Calculated properties

- Al3As3In2P2 (Cm, No. 8), under uniaxial strain of +1.6% in the [001] direction: PET-OMAD-S (machine-learned potential) volume 24.0 A^3/atom
- ordered Si0.5Ge0.5 (P3m1, No. 156), under uniaxial strain of +1.5% in the [0001] direction: DFT-PBEsol volume 21.7 A^3/atom
- Co3PdTe4 (P2/m, No. 10): DFT-PBE (remark: doubtful) volume 18.8 A^3/atom
- PbSi3C2Ge2 (P3m1): rVV10 volume 17.2 A^3/atom
- AgO6ScV2 (I-42m, No. 121): PET-OMat-S (machine-learned potential) volume 11.0 A^3/atom
- ordered Ga0.5Al0.5Sb (R3m, No. 160): SevenNet-l3i5 (machine-learned potential) volume 30.0 A^3/atom
- Ag6AuPd (P4/mmm, No. 123), (001) in-plane biaxial strain of -0.8%: vdW-DF-cx volume 16.7 A^3/atom
- NiPt (P3m1, No. 156), ferromagnetic (11-20) planes stacked antiferromagnetically: DFT-PBE volume 13.6 A^3/atom
- Al2GaInP4 (P3m1, No. 156): SevenNet-l3i5 (machine-learned potential) volume 22.1 A^3/atom
- CdMgSe6Zn4 (C2, No. 5): DFT-PBEsol volume 23.9 A^3/atom
- GaIn2PSb2 (Cm, No. 8): DFT-PBE volume 30.7 A^3/atom
- tetragonal scheelite BiO4V, under uniaxial strain of -0.75% in the [110] direction: SevenNet-l3i5 (machine-learned potential) volume 13.1 A^3/atom; vs measured: unstrained BiO4V (Pbcn): volume 13.51 Å³/atom (diffraction)
- BiMnO3 (R3m, No. 160): DFT-PBE volume 13.0 A^3/atom
- Pb2RuSnO6 (P4/mmm): DFT-PBEsol volume 12.8 A^3/atom
- SSb2SeTe (R3m, No. 160), (0001) in-plane biaxial strain of -0.75%: PET-MAD-S 1.6+D3(BJ) (machine-learned potential) volume 27.6 A^3/atom
- defect chalcopyrite CdGa2Se4 (I-4): DFT-PBE volume 27.0 A^3/atom; vs measured: volume 25.28 Å³/atom (diffraction)
- rock salt HfN: SevenNet-0 (machine-learned potential) volume 11.7 A^3/atom; vs measured: volume 11.53 Å³/atom (diffraction)
- Al4CuPt (Cmmm, No. 65): DFT-PBEsol volume 16.8 A^3/atom
- Pb2S2SnTe (Immm, No. 71), (001) in-plane biaxial strain of -3%: DFT (LDA) volume 25.4 A^3/atom
- C8NbTa5V2 (P2/m, No. 10), under uniaxial strain of +1.5% in the [100] direction: DFT (r2SCAN) volume 10.8 A^3/atom
- C5Si3W2 (R3m, No. 160), under uniaxial strain of +2% in the [0001] direction: DFT-PBEsol volume 11.4 A^3/atom
- Al3P2As (P3m1), -3.6% biaxial strain in the (0001) plane: PW91 volume 20.6 A^3/atom
- Cu8SbAs3 (Amm2): DFT (r2SCAN) volume 14.6 A^3/atom
- ordered WS1.25Se0.75 (Pm, No. 6), (001) in-plane biaxial strain of -0.5%: GFN1-xTB (tight binding) volume 17.5 A^3/atom
- AgAuCu2 (P3m1, No. 156), (10-10) in-plane biaxial strain of +2.4%: PET-MAD-S 1.6 (machine-learned potential) volume 15.2 A^3/atom
- Al2GaN6Y3 (P3m1, No. 156): DFT-PBEsol volume 14.2 A^3/atom
- 6H-SiC (P63mc), +2% biaxial strain in the (10-10) plane: DFT-PBE volume 10.8 A^3/atom; vs measured: unstrained SiC (6-layer polytype, P63mc): volume 10.36 Å³/atom (diffraction)
- C2N3Nb2W3 (Pm, No. 6): AM05 volume 10.4 A^3/atom
- HfO4Sn (P-4m2, No. 115): MACE-MPA-0 (machine-learned potential) volume 11.5 A^3/atom
- ordered SnSe0.5Te0.5 (R-3m, No. 166), under uniaxial strain of +4.5% in the [1-100] direction: DFT-PBE volume 30.8 A^3/atom
- Ba3SeSi (P3m1, No. 156): PET-OMat-S (machine-learned potential) volume 41.4 A^3/atom
- rock salt InN (Fm-3m, No. 225): WC volume 12.5 A^3/atom; vs measured: InN (P63mc): volume 15.39 Å³/atom (diffraction)